{"compound": "uranium antimonide (USb2)", "space_group": "Pa-3, No. 205", "method": "r2SCAN", "E_f [eV atom⁻¹]": -0.14, "measured": "USb2 (P4/nmm): formation enthalpy -175.7 kJ/mol (298.15 K, National Bureau of Standards evaluation of thermochemical data)"}